| crystal | space group | case | theory | remark | result | observed |
|---|---|---|---|---|---|---|
| YAu | Pm-3m | on the lattice of YCu | BLYP | - | density of states within about 0.2 eV of the Fermi energy 0.595 states/eV per atom; mean carrier speed at the Fermi energy 6.242 10⁵ m/s | - |
| FeCoMnNi | P4mm | - | DFT (LDA) | - | density of states within about 0.2 eV of the Fermi energy 1.030 states/eV per atom; spin polarisation of the electronic states near the Fermi level -58.99 %; largest local spin magnetic moment μ_spin 3.183 μB | - |
| GaAlNP | P3m1 | under biaxial strain of -1% in the (0001) plane | PET-OMAD-S+D3(BJ) (machine-learned potential) | - | volume per atom 14.4 Å³/atom | - |
| HgPbO3 | R32 | - | LAK | doubtful | density of states within about 0.2 eV of the Fermi energy 0.081 states/eV per atom | - |
| ordered Cd0.5Hg0.5Co2O4 | F-43m | - | CHGNet 0.3.0 (machine-learned potential) | - | aggregate compressional wave velocity VP 3.686 km/s; transverse elastic wave velocity in the polycrystal 1.546 km/s; ΘD (elastic) 234.0 K | - |
| Ba2ZrSnO6 | P4/mmm | +3% [001] uniaxial strain, lateral dimensions fixed | HSE06@PBE | - | theoretical direct gap Eg,dir 3.893 eV | unstrained BaZr0.5Sn0.5O3 (alloy, Pm-3m): band gap = 4.2 eV (UV-vis diffuse reflectance at room temperature) |
| ordered Si0.5Ge0.5 | P6_3/mmc | - | GFN1-xTB (tight binding) | - | density of states within about 0.2 eV of the Fermi energy 0.458 states/eV per atom; mean carrier speed at the Fermi energy 6.479 10⁵ m/s; Voigt–Reuss–Hill shear modulus 36.63 GPa; Hill-averaged Young's modulus 98.39 GPa; energy relative to zinc blende 368.1 meV per atom | - |
| Rb2CaH4 | I4/mmm | under biaxial strain of -1% in the (110) plane | DFT-PBEsol | without LO-TO splitting | highest-frequency Γ mode without LO–TO splitting 1189 cm-1 | - |